Task: estimate the HSE06 result for La₂Al₃Br₁₅ (space group R32, rhombohedral).
Answer: theoretical energy band gap 4.98 eV

Task: estimate the PBE result for PdO₂ (space group Pbcn, orthorhombic).
Answer: total magnetic moment per atom 0.00 μB per atom

Task: estimate the HSEsol result for In₄SnTeBr₄ (space group P4̄m2, tetragonal).
Answer: theoretical smallest direct gap 1.06 eV, density ρ 5.49 g/cm³ and decomposition energy (negative if stable) 37 meV atom⁻¹

Q: What does HSE06 give for La4BiO4Br (space group Imma)?
A: The theoretical smallest direct gap is 2.10 eV.

Task: estimate the r²SCAN+rVV10 result for IrSbTe (space group P2₁3, cubic).
Answer: theoretical energy band gap 0.87 eV

Q: What does r²SCAN+rVV10 give for CsTaCl6 (space group F-43m)?
A: The volume is 32.4 Å^3/atom.

Q: What does r²SCAN+rVV10 give for YCuSe2 (space group P3m1)?
A: The density ρ is 5.66 g/cm³, the decomposition energy (negative if stable) is 14 meV atom⁻¹ and the energy of cohesion is 4.89 eV atom⁻¹.
When YCuSe2 (trigonal, P-3) is measured, the density is 5.57 g/cm³ (X-ray).

Q: What does r2SCAN give for AgCrSe₂ (space group Fd3̄m, cubic)?
A: The largest atom-resolved magnetic moment is 3.06 Bohr magnetons and the μ_0M is 0.44 T.
Measurements on AgCrSe2 (hexagonal delafossite-type, polar R3m) find a saturation moment per atom of 0.7 μB (single crystal, in a saturating field, pulsed-field magnetization). Measurements on AgCrSe2 (layered R3m, ordered Ag) find an ordered moment of 2.58 μB (for Cr, 1.5 K, neutron powder diffraction).